Computed values

When ZrTiNbN3 (P312) is calculated with PET-OMat-S (machine-learned potential), the ΔH<sub>f</sub> is -1.27 eV/atom.
When Ga3AlN2As2 (Cm) (on the lattice of Ga3AlN2P2) is calculated with SCAN+rVV10, the density of states within about 0.2 eV of the Fermi energy is 0.035 states/eV per atom.
When Co<sub>2</sub>NbSi<sub>2</sub> (I4/mmm) (+1.6% biaxial strain in the (100) plane) is calculated with HSE, the calculated band gap is 0.00 eV.
When Ga2BiSbSe4Te2 (Cm) is calculated with r2SCAN+D3(BJ), the ρ is 6.396 g/cm³, the average nearest-neighbor distance is 2.697 Å, the length of lattice vector a is 20.70 Å, the b-axis length is 3.848 Å, the c-axis length is 7.086 Å and the lattice angle β of the conventional cell is 106.7 °.
We ran WC on LiCu<sub>2</sub>Si (Fm-3m) and found that its volume is 11.5 Å3/atom. In the lab, it shows a volume of 12.04 Å³/atom (diffraction).
When V4N (Cmmm) is calculated with PET-OMat-S (machine-learned potential) (remark: without LO-TO splitting), the highest phonon wavenumber at q = 0 (without LO–TO splitting) is 731 cm^-1.
When CsVBr<sub>6</sub> (C2/m) is calculated with r²SCAN (remark: doubtful), the CBM effective mass is 2.00 mₑ.
When HfZrO<sub>4</sub> (Cmmm) (+1.5% biaxial strain in the (100) plane, other dimensions held) is calculated with r2SCAN-L, the E(ε) − E(0) is 9.250 meV per atom and the half-trace of the in-plane stress tensor (compression negative) is 8.255 GPa.
We ran HSE on YAlGa (P-6m2) (on the lattice of YAlSi) and found that its density of states within about 0.2 eV of the Fermi energy is 0.375 states/eV per atom and its ⟨v<sub>F</sub>⟩ is 6.846 10⁵ m/s.
We ran HSE on YbPdAg<sub>4</sub> (F-43m) (on the lattice of YbPdCu4) and found that its calculated band gap is 0.00 eV.
We ran GGA-PBEsol on Fr<sub>2</sub>NaInF<sub>6</sub> (Fm-3m) and found that its volume is 18.1 Å3/atom.
We ran r²SCAN on LuAl (Pm-3m) (-0.8% uniaxial strain along [001]) and found that its ρ is 7.884 g/cm³, its average nearest-neighbor distance is 3.023 Å, its smallest first-neighbour distance of aluminum is 3.023 Å, its maximum distance from Al to its first-shell neighbors is 3.023 Å and its average lateral strain is 0.326 %.
We ran HSE on Hf2Ti3Pt (R-3m) and found that its density of states within about 0.2 eV of the Fermi energy is 0.896 states/eV per atom, its Hill-averaged shear modulus G<sub>H</sub> is 67.85 GPa, its VRH-averaged elastic modulus E is 176.1 GPa, its elastic tensor component C<sub>11</sub> is 217.1 GPa, its elastic tensor component C<sub>12</sub> is 89.16 GPa and its elastic tensor component C<sub>13</sub> is 114.6 GPa.
We ran r2SCAN+SOC on Pt<sub>2</sub>ZnCu<sub>5</sub> (I4/mmm) and found that its calculated band gap is 0.00 eV.
We ran PET-OMat-S (machine-learned potential) on BaTe (R3m) and found that its volume is 44.8 Å3/atom. When BaTe (Fm-3m) is measured, the volume is 42.62 Å³/atom (diffraction).
When CdBiO<sub>2</sub>I (I4mm) is calculated with SOGGA11, the volume is 20.2 Å3/atom.
When LaNiPdAs<sub>2</sub> (I-4m2) (+1% biaxial strain in the (110) plane) is calculated with r²SCAN (remark: without LO-TO splitting), the highest phonon wavenumber at q = 0 (without LO–TO splitting) is 221 cm^-1.
We ran r²SCAN on Hg<sub>3</sub>Te<sub>2</sub>Cl<sub>2</sub> (I2<sub>1</sub>3) and found that its ΔH<sub>f</sub> is -0.54 eV/atom.
We ran RPA@r2SCAN on Mo<sub>3</sub>Ag (P2/m) and found that its ΔH<sub>f</sub> is 0.38 eV/atom.
We ran r²SCAN on wolframite-type GaTaO<sub>4</sub> and found that its lowest optical-branch frequency at the BZ center (negative for an imaginary mode) is 116.0 cm^-1.
We ran r2SCAN+SOC on Na<sub>2</sub>PdClBr<sub>3</sub> (Amm2) and found that its ΔH<sub>f</sub> is -1.32 eV/atom.
When MgNi2Al (P4/mmm) is calculated with MACE-MPA-0 (machine-learned potential), the ΔH<sub>f</sub> is -0.43 eV/atom.
We ran r2SCAN+D3(BJ) on ICl<sub>3</sub> (P-1) and found that its volume is 30.2 Å3/atom. Experiment gives it a volume of 30.47 Å³/atom (diffraction).
When Li<sub>2</sub>H<sub>4</sub>O<sub>2</sub>BrI (Pmm2) (-0.5% uniaxial strain along [001]) is calculated with r2SCAN+D3(BJ), the volume is 13.8 Å3/atom.
When ZrPt2Ni (P4/mmm) is calculated with EAM (force field) (remark: doubtful: it relaxed to a cell whose proportions differ from the given one's by over 8%), the bulk elastic modulus is 170 GPa.
When BaPtTlSn<sub>2</sub> (Imm2) is calculated with r²SCAN (remark: without LO-TO splitting), the highest phonon wavenumber at q = 0 (without LO–TO splitting) is 167 cm^-1.
We ran HSE on Lu<sub>2</sub>CuAl<sub>3</sub> (Cm) and found that its lowest optical-branch frequency at the BZ center (negative for an imaginary mode) is 61.73 cm^-1.
When Cd<sub>2</sub>Zn<sub>3</sub>S<sub>4</sub>Se (I-4m2) is calculated with vdW-DF-cx (remark: doubtful: it includes the strain energy of another functional's geometry), the ΔH<sub>f</sub> is -0.77 eV/atom.
We ran r2SCAN+rVV10 on MnBeZn2O4 (I-42m) and found that its volume is 10.5 Å3/atom.
When MgCd3SeTe3 (Pmm2) is calculated with GGA-PBEsol, the lowest optical-branch frequency at the BZ center (negative for an imaginary mode) is 31.53 cm^-1.
We ran mBJ on ZrRhBi (F-43m) and found that its hole conductivity effective mass (directional harmonic mean) is 0.360 mₑ.
When Sn3Pb2Si3 (P3m1) (+1% biaxial strain in the (10-10) plane) is calculated with r²SCAN (remark: doubtful: differences from other cells or methods may come from unequal k-meshes, smearings or other settings; without LO-TO splitting), the highest phonon wavenumber at q = 0 (without LO–TO splitting) is 315 cm^-1.